Task: estimate the revPBE result for tetragonal Ge2Zn3As2O2 [I4/mmm] (remark: doubtful: it includes the strain energy of another functional's geometry).
Answer: enthalpy of formation -0.24 eV atom⁻¹

Q: What does SevenNet-0 (machine-learned potential) give for orthorhombic Fe2Pt3AuNi2 [Pmm2]?
A: The lowest zone-centre optic mode frequency (negative when imaginary) is 44.00 cm-1.

Task: estimate the MACE-MPA-0 (machine-learned potential) result for cubic TmLi2In [Fm-3m] (on the lattice of TmAu2In).
Answer: bulk modulus B0 37 GPa

Task: estimate the LDA (VWN) result for hexagonal CoCu [P-6m2] (+0.75% biaxial strain in the (10-10) plane).
Answer: net magnetic moment μ 0.76 μB/atom

Task: estimate the GGA-PBEsol result for RuCoNi2Al5 [Pmm2] (at 16 GPa).
Answer: unit-cell edge length a 3.879 angstrom, cell parameter along the b axis 3.984 angstrom, length of lattice vector c 7.780 angstrom, theoretical density 5.694 g/cm3, nearest-neighbor distance averaged over all atoms 2.318 angstrom and shortest Ru–neighbor distance in the first coordination shell 2.349 angstrom

Q: What does HSE06@PBE give for monoclinic In2GaAl3N6 [Cm] (-0.75% biaxial strain in the (001) plane)?
A: The calculated band gap is 2.90 eV.

Task: estimate the GGA-PBE result for trigonal LiNiO6Cl [P312] (-1% biaxial strain in the (11-20) plane).
Answer: average volume per atom 9.8 Å3/atom

In the lab, unstrained CsPbBr3 (Pnma) shows a hole mass of 0.26 m_e (angle-resolved photoelectron spectroscopy).
Q: What does GGA-PBE give for cubic CsPbBr3 [Pm-3m] (on the lattice of CsHgBr3)?
A: The harmonic average of the effective mass of holes over crystal directions is 0.092 m_0.

Experiment gives unstrained Ti (P63/mmc) a volume of 17.66 Å³/atom (diffraction).
Task: estimate the GGA-PBE result for hcp Ti (+1.6% biaxial strain in the (0001) plane).
Answer: average volume per atom 17.6 Å3/atom

Experimentally, BiSCl (Pnma) has a = 7.7, b = 4, c = 9.87 Å (diffraction, on the paper's own axes). Experimentally, BiSCl (Pnma) at ambient pressure has a density of 6.04 g/cm³ (298 K, X-ray).
Q: What does r²SCAN+D3(BJ) give for demicheleite-(Cl) (BiSCl) (at 6 GPa)?
A: The unit-cell edge length a is 7.455 angstrom, the cell parameter along the b axis is 3.906 angstrom, the length of lattice vector c is 9.237 angstrom, the theoretical density is 6.828 g/cm3, the nearest-neighbor distance averaged over all atoms is 2.722 angstrom and the shortest S–neighbor distance in the first coordination shell is 2.618 angstrom.

Task: estimate the MS2 result for rhombohedral Y2Sc2GaN5 [R3m] (-1% biaxial strain in the (0001) plane).
Answer: calculated band gap 0.64 eV

Q: What does GGA-PBEsol give for monoclinic HfSn2SiO8 [P2/m]?
A: The harmonic average of the effective mass of holes over crystal directions is 1.776 m_0.

Q: What does PET-OMAD-S (machine-learned potential) give for monoclinic WMoSi4 [P2] (-1.6% biaxial strain in the (001) plane)?
A: The average volume per atom is 13.0 Å3/atom.

Task: estimate the GGA-PBE result for tetragonal HfZrSi2O8 [I-4].
Answer: calculated band gap 4.27 eV

Q: What does PET-OMat-S (machine-learned potential) give for triclinic TaVMoO8 [P1] (P1 order with 100% unlike pairs)?
A: The aggregate shear-wave velocity VS is 3.276 km/s and the Debye temperature from elastic wave velocities is 452.4 K.

Task: estimate the GGA-PBEsol result for Cs2ZnS2 [Ibam].
Answer: electron effective mass m* 0.27 m_0